DFT results

Compound	Space group	System	Functional	Remark	Result	measured
strontium nitride hydride (Sr2NH)	P-3m1	-	HSE	-	lattice parameter a 3.721 Å; c-axis length 6.572 Å; crystal density 4.008 g/cm³; mean NN distance 2.634 Å; average distance from Sr to its 6 nearest neighbors 2.712 Å	-
Mg3Ca2SrO6	C2/m	-	SCAN	doubtful: it includes the strain energy of another functional's geometry	formation enthalpy -3.0 eV/atom	-
RhSbS3	-	Sn substituting for Rh in a sheet, 1 in 8	optPBE-vdW	doubtful: it includes the strain energy of another functional's geometry	substitution energy E_sub 0.4 eV	-
GaCuMn	P-6m2	(11-20) surface plane, d_slab = 10.2 Å	BEEF-vdW	-	near-Fermi-level density of states (DOS, window half-width ≈ 0.2 eV) 0.637 states/eV per atom; spin polarization near the Fermi level -39.45 %; largest local magnetic moment (spin contribution) 3.407 Bohr magnetons	-
ordered MoSe1.6Te0.4	Cm	-	r2SCAN+D3(BJ)	-	mean interlayer distance 6.671 Å	-
niobium(IV) sulfide (NbS2)	P-6m2	-	r2SCAN+D3(BJ)	-	lattice parameter a 3.332 Å; c-axis length 24.09 Å; crystal density 4.502 g/cm³; mean NN distance 2.472 Å; mean interlayer distance 6.023 Å	NbS2 (P-6m2): a = 3.31 Å (film, 1 layer); NbS2 (phase not stated): density = 4.4 g/cm³
ordered NbAs0.5P0.5	C2	point defect Ta_{Nb} (site 5 of 5), 1-in-16 replacement	GGA-PBEsol	-	substitution energy E_sub 0.2 eV	-
IrTaSi	Pnma	point defect W_{Ta}, 1-in-8 replacement	HSE12	-	near-Fermi-level density of states (DOS, window half-width ≈ 0.4 eV) 0.184 states/eV per atom	-
MgLiKO2	C2/m	-	GGA-PBEsol	-	lowest Γ-point phonon frequency excluding acoustic modes (imaginary reported as negative) 63.40 cm⁻¹	-
MoTi2C3	Pnma	(001) surface plane, d_slab = 4.6 Å	DFT-LDA	doubtful	near-Fermi-level density of states (DOS, window half-width ≈ 0.2 eV) 0.631 states/eV per atom	-
Y2PdGe	Amm2	-	HSE	doubtful: it includes the strain energy of another functional's geometry	formation enthalpy -1.1 eV/atom	-
Mg2CuInS4	I-42m	Bi substituting for S, 1 in 16	HISS	-	theoretical maximum gap around the Fermi energy 0.904 eV; theoretical electronic gap between occupied and empty levels 0.000 eV; M_tot per cell 1 Bohr magnetons; largest local magnetic moment (spin contribution) 0.276 Bohr magnetons	-
orthorhombic calcium ferrate(IV)	-	-	mBEEF	-	near-Fermi-level density of states (DOS, window half-width ≈ 0.4 eV) 0.189 states/eV per atom; spin polarization near the Fermi level -1.99 %; largest local magnetic moment (spin contribution) 3.303 Bohr magnetons	ordered moment = 3.5 μB (for Fe, the larger of two Fe moments, in a spiral model, at 15 K, by neutron diffraction, on a powder)
Ti4ZnN3	P63/mmc	-	HSE	-	second-order elastic constant C33 334.2 GPa; second-order elastic constant C44 121.0 GPa; Poisson's ratio (Hill) 0.228	-
Mo7Ta	P4/mmm	neutral point defect V_{Mo} (site 4 of 4), 32-atom host supercell, Ta-rich regime	GGA-PBEsol	-	formation energy 3.3 eV	-
Rb3LaCl6	C2/m	(010) surface, 8.0 Å film	TM	-	ionization potential (IP) 6.7 eV	-